1. PbRh4Si3Y4 in #107: DFT-r2SCAN DOS near E_F (about ±0.4 eV) 0.663 states/eV per atom
2. Cu2V3 in #139, 6 GPa: AM05 DOS near E_F (about ±0.2 eV) 0.709 states/eV per atom
3. FrK2I2Br in Cm: r2SCAN+SOC (remark: doubtful: it includes the strain energy of another functional's geometry) heat of formation -1.9 eV/atom
4. HfRu2Ge in Fm-3m: DFT-r2SCAN K_0 236 GPa
5. orthorhombic MgN2Si in #33, +1.2% uniaxial strain parallel to [100]: M05 computed energy gap 6.9 eV [lab value: unstrained MgN2Si (wurtzite-type superstructure, orthorhombic, Pna21): band gap 5.6 eV (powder, X-ray absorption and emission spectroscopy)]
6. AlAu6Ta in #123, at the lattice parameters of TaPt6Al: DFT-r2SCAN DOS near E_F (about ±0.2 eV) 0.481 states/eV per atom
7. Li2O3Te in #150: DFT-PBEsol (remark: doubtful) m_h* (harmonic average over directions) 2.268 m₀
8. PSc2Se in #123: DFT-r2SCAN volume 19 A^3/atom
9. Ga2MnS4 in #82, +1.5% isotropic strain within the (001) plane: SevenNet-0 (machine-learned potential) ΔE vs. the undeformed cell 1.374 meV atom⁻¹, mean in-plane stress σ_∥ (positive = tensile) 0.646 GPa
10. CN3Ti4 in #10: DFT (LDA) DOS near E_F (about ±0.2 eV) 0.359 states/eV per atom
11. BaGeMn in #129: LDA+SOC magnetization M 0.7 μB per atom
12. Li2Ga2Se3S in C2: DFT-r2SCAN low-frequency dielectric constant 8
13. Al3BiIn3P5 in #8: DFT-r2SCAN lowest ω_opt(Γ) (< 0 if imaginary) 39.76 cm^-1
14. MgPtSc in #63: PET-OMat-S (machine-learned potential) volume 19 A^3/atom
15. Au3Mo in #166: MACE-MPA-0 (machine-learned potential) C44 25.05 GPa, Poisson's ratio ν_H in the Hill approximation 0.426, polycrystalline P-wave velocity 3.309 km/s, polycrystalline shear wave velocity 1.189 km/s, Debye temperature from elastic constants 155.5 K
16. C2NbSiTa2 in #107: DFT-HSE06 DOS near E_F (about ±0.2 eV) 0.152 states/eV per atom, arithmetic mean of the Voigt and Reuss shear moduli 127.4 GPa, modulus of elasticity (Hill average) 320.2 GPa, C11 455.3 GPa, C12 185.0 GPa, C13 89.59 GPa